DFT results

We ran r²SCAN on CsPrO2 (space group P63/mmc) and found that its mean atomic volume is 20.7 Å³/atom.

We ran r²SCAN on K11Zr24N36 (space group P-31m) and found that its mean atomic volume is 14.5 Å³/atom.

When Bi3Sb2Br15 (space group Cmc21) is calculated with r²SCAN+rVV10, the mean atomic volume is 31.5 Å³/atom.

When Rb2LiScH6 (space group Fm-3m) is calculated with r²SCAN, the mean atomic volume is 15.2 Å³/atom.

When Cd5Zn(SH)S5Cl (space group Pmn21) is calculated with r²SCAN+rVV10, the mean atomic volume is 23.2 Å³/atom.

We ran r²SCAN on MnAs (space group P4/nmm) and found that its mean atomic volume is 21.8 Å³/atom. As measured, MnAs (Pnma) has a volume of 16.73 Å³/atom (diffraction).

When ordered Ba0.5Sr0.5O2 (space group P21/m) is calculated with r²SCAN+rVV10, the mean atomic volume is 15.1 Å³/atom.

When Zr2N2Te (space group P63/mmc) is calculated with HSE06, the mean atomic volume is 16.5 Å³/atom.

We ran r²SCAN+U on FeAsO4 (space group P3121) and found that its mean atomic volume is 14.7 Å³/atom. Experiment gives FeAsO4 (P21/c) a volume of 12.36 Å³/atom (diffraction).

When rocksalt NbC is calculated with r²SCAN+rVV10, the mean atomic volume is 11.2 Å³/atom. Experiment gives NbC (Fm-3m) a volume of 11.16 Å³/atom (diffraction).

We ran r²SCAN on Bi2Ti4O11 (space group C2/c) and found that its mean atomic volume is 12.3 Å³/atom. Experiment gives it a volume of 12.20 Å³/atom (diffraction).

When Sc12Ti12Ta8C31 (space group Pm-3m) is calculated with r²SCAN, the mean atomic volume is 11.3 Å³/atom.